DFT results

HSE06 hybrid DFT run on V2Li2O5F2 in Cc finished: theoretical band gap = 3.53 eV
r2SCAN meta-GGA run on Sn12Au4Ba in Im-3 finished: theoretical band gap = 0.00 eV
HSE06 hybrid DFT run on AgK6F12 in R-3 finished: theoretical band gap = 2.34 eV
HSE06 hybrid DFT run on ordered BeSiAs1.5P0.5 in C2 finished: theoretical band gap = 1.60 eV
r²SCAN+rVV10 run on C30H34O2 in P-1 finished: theoretical band gap = 3.03 eV
HSE06 hybrid DFT run on CaSr2TeO6 in Fm-3m finished: theoretical band gap = 5.32 eV [observed: CaSr2TeO6 (monoclinic double perovskite, P21/c): band gap = 3.75 eV (ceramic, UV-vis diffuse reflectance)]
HSE06 hybrid DFT run on Sr3Co(CN)3 in P63/m finished: theoretical band gap = 1.69 eV
HSE06 hybrid DFT run on SmPmK2S4 in P2/m (remark: 4f levels left out) finished: theoretical band gap = 3.13 eV
HSE06 hybrid DFT run on NaPtPaSe3 in Cmcm finished: theoretical band gap = 1.21 eV
HSE06 hybrid DFT run on PuURbO6 in C2/m finished: theoretical band gap = 2.55 eV
r2SCAN meta-GGA run on Sc5NiRh4 in P4/mmm finished: theoretical band gap = 0.00 eV
HSE06 hybrid DFT run on Al6MgO10 in Cm finished: theoretical band gap = 5.53 eV
HSE06 hybrid DFT run on Bi2Sr2O2S3 in C2/m finished: theoretical band gap = 2.08 eV
HSE06 hybrid DFT run on MnSrB2O5 in Pbca finished: theoretical band gap = 5.19 eV
HSE06 hybrid DFT run on NaGdMo2O8 in I-4 finished: theoretical band gap = 4.70 eV
r²SCAN+rVV10 run on LaPuH2I4 in P-6m2 finished: theoretical band gap = 0.60 eV
HSE06 hybrid DFT run on Zn2BiCsBr8 in R-3 finished: theoretical band gap = 3.62 eV
r2SCAN meta-GGA run on Sc6CuIn2 in P-62m finished: theoretical band gap = 0.00 eV
HSE06 hybrid DFT run on CsNaCeS3 in P21/m finished: theoretical band gap = 2.25 eV
HSE06 hybrid DFT run on SrTeSe2 in Pmn21 finished: theoretical band gap = 1.40 eV
HSE06 hybrid DFT run on MnRaSbF in P4/nmm finished: theoretical band gap = 1.63 eV
HSE06 hybrid DFT run on C6H6F4N4O8 in P21/c finished: theoretical band gap = 5.88 eV
r2SCAN meta-GGA run on AmLiFrO3 in Cmcm finished: theoretical band gap = 0.00 eV
r2SCAN meta-GGA run on AgPt5Ca6 in Cmmm finished: theoretical band gap = 0.00 eV
r²SCAN+rVV10 run on Y2CeS5 in Cmcm finished: theoretical band gap = 0.99 eV
r²SCAN+U run on ludwigite-type Cu2FeO5B finished: theoretical band gap = 1.69 eV
r2SCAN meta-GGA run on Ga3Mg5Ba2 in Ibam finished: theoretical band gap = 0.00 eV
HSE06 hybrid DFT run on PaAg3Cl8 in C222 finished: theoretical band gap = 2.65 eV
r²SCAN+rVV10 run on MnCs2Te3 in Cmcm finished: theoretical band gap = 0.00 eV
HSE06 hybrid DFT run on PdCdTeO6 in P-31c finished: theoretical band gap = 3.33 eV
r2SCAN meta-GGA run on Al2AuRhLa in P4/nmm finished: theoretical band gap = 0.00 eV
HSE06 hybrid DFT run on In2Pd3Sb2 in P21/c finished: theoretical band gap = 0.00 eV